Calculated properties

crystal  space group  theory  remark  total magnetic moment per atom [μ_B/atom]  experimental value
NbMn<sub>2</sub> Laves phase  -  rVV10  in its own antiferromagnetic order  0.00  -
hcp Dy  #194  rVV10  4f moments left out  0.00  saturation moment per atom = 10.2 μB (extrapolated to 0 K)
full-Heusler Co<sub>2</sub>MnSn  -  OFR2  -  1.26  saturation moment per atom = 1.27 μB (saturation magnetisation)
B2 RuAl  Pm-3m  SCAN  -  0.00  -
Cs2CuCl4  Pnma  r2SCAN  in its own antiferromagnetic order  0.00  Cs2CuCl4 (I4/mmm): saturation moment per atom = 0.1457 μB (along c, 2 K, magnetometry)
hexagonal YCo<sub>3</sub>B<sub>2</sub>  #191  r²SCAN0  in its own antiferromagnetic order  0.00  -
cubic La<sub>3</sub>Se<sub>4</sub>  #220  MS2  -  0.00  -
inverse spinel CuFe<sub>2</sub>O<sub>4</sub>  #74  r²SCANh  -  0.14  CuFe2O4 (phase not stated): saturation moment per atom = 0.186 μB (0 K, annealed at 360 °C)
orthorhombic NaFeO<sub>2</sub>  #33  PBEsol  in its own antiferromagnetic order  0.00  NaFeO2 (R-3m): saturation moment per atom = 1.25 μB (in a saturating field, pulsed-field magnetization to 25 T)
CsCl-type ZrIr  -  r²SCAN+D4  -  0.00  -
Ni3S2  R32  PBEsol  -  0.00  -
pyrite FeS<sub>2</sub>  -  PBE0  -  0.00  -